DFT results

protactinium pentafluoride (PaF5) [Cmcm, orthorhombic] / DFT-HSE06 / calculated bandgap energy: 5.86 eV
Ni5N [Cmmm, orthorhombic] / DFT-r2SCAN (remark: the magnetic order is undecided) / net spin moment: 0.00 μ_B/atom
ordered Hg0.75Zn0.25Se [I-42m, tetragonal] / HSEsol / ΔE_f: -0.45 eV per atom
W24N47Cl [C2, monoclinic], (100)-oriented surface / DFT-r2SCAN / E_surf: 1.64 J m-2
Ba8Hf3Ta4O24 [P-3m1] / DFT-HSE06 / calculated bandgap energy: 4.86 eV
W4Mo4Re3Si22 [C2/m, monoclinic], compare: mixture / DFT-PBEsol / volume calculated with the PBEsol functional: 13.21 Å3/atom / PBEsol formation energy: -0.485 eV per atom
Y3SiTe2 [I4/mmm], (001) surface / r2SCAN+rVV10 / E_surf: 0.42 J m-2
K2HgTe [Fm-3m] / DD-r2SCANH with spin-orbit coupling / DD-r2SCANH minimum direct gap minus fundamental gap: 0.00 eV
MgIn4Te4 [C2/m, monoclinic] / r2SCAN+rVV10 / atomic volume: 32.1 Å3/atom
BaAg2SnS4 [I222, orthorhombic] / r2SCAN+rVV10 / atomic volume: 24.7 Å3/atom; vs experimental value: volume 24.78 Å³/atom (diffraction)
Y3ZrN4 [Pm-3m, cubic] / DFT-r2SCAN / atomic volume: 13.9 Å3/atom
CaUB4C4 [P4/mnc, tetragonal] / DFT-r2SCAN / ΔE_f: -0.38 eV per atom
KCuCO3 [Cmce, orthorhombic] / DFT-r2SCAN / ΔE_f: -1.47 eV per atom
TlIn2F7 [Immm, orthorhombic] / r2SCAN+rVV10 / atomic volume: 15.0 Å3/atom
Ag2Mn(CO3)2 [R-3] / r2SCAN+U+rVV10 / bulk modulus: 95 GPa
Tm2BeO4 [Pnma, orthorhombic] / DFT-r2SCAN / density ρ: 7.88 g/cc / signed distance to the hull of all other phases (positive above): 31 meV atom⁻¹
BeInSiN3 [Cc, monoclinic], (110)-oriented surface / DFT-r2SCAN (remark: may be polar) / E_surf: 1.98 J m-2
ZrSn2O6 [P-31m, trigonal], (11-20)-oriented surface / DFT-r2SCAN / E_surf: 1.36 J m-2
CaMgAl4C4 [P-3m1] / DFT-r2SCAN / net spin moment: 0.00 μ_B/atom
AcWO4Cl [P21/c, monoclinic] / DFT-r2SCAN / shear modulus: 29 GPa / Young's modulus (Y): 77 GPa
V2Mo2O11 [P21/m, monoclinic] / DFT-r2SCAN / shear modulus: 37 GPa / Young's modulus (Y): 88 GPa
BaInI3 [P63/m, hexagonal] / DFT-r2SCAN / net spin moment: 0.00 μ_B/atom
KC2As [Cmcm, orthorhombic] / DFT-r2SCAN / bulk modulus: 50 GPa
Zn12As7Te2 [C2/m, monoclinic], Zn self-interstitial (Zn_i) / DFT-r2SCAN / interstitial zinc binding energy: 0.14 eV / single-Zn insertion potential: 0.07 V / ΔV on adding one Zn atom: 24.9 Å3 / M_tot(host cell + one Zn atom) − M_tot(host cell): 0.00 μ_B